formula; space group; case; functional; result; experiment
rutile titanium dioxide; -; under biaxial strain of +3.6% in the (001) plane; LDA; V/N 11 Å³ per atom; unstrained TiO2 (P42/mnm): volume = 10.41 Å³/atom (diffraction)
ZnCdGa4O8; F-43m, No. 216; (001) biaxial strain, ε_∥ = -4.5%, ε_⊥ = 0; PBEsol; "strain energy per atom 60.29 meV per atom; average in-plane stress (tensile positive) -21.02 GPa"; -
WMoSe3Te; P3m1, No. 156; -; PBE+D3(BJ); "lattice constant a 3.334 Å; unit cell dimension c 12.98 Å; crystal density 8.565 g cm⁻³; average nearest-neighbor distance 2.567 Å; shortest bond length from W to its first coordination sphere 2.537 Å; d_max from W to its first coordination shell 2.711 Å"; -
MnCo3; P4/mmm; -; MEAM (force field); K_0 187 GPa; -
ordered NiSi0.25Ge0.75; Pm, No. 6; under biaxial strain of -1.6% in the (100) plane; MACE-MPA-0 (machine-learned potential); "strain energy per atom 3.318 meV per atom; average in-plane stress (tensile positive) -2.525 GPa"; -
LiNi3O2F6; P21/c, No. 14; -; r2SCAN; maximum atom-resolved spin moment 1.870 μB; -
GeSi4C5; R3m; -; LDA; near-Fermi-level density of states (DOS, window half-width ≈ 0.2 eV) 0.169 states/eV per atom; -
InCoO3; Pm-3m, No. 221; -; LDA; total magnetic moment per atom 0.3 μB per atom; -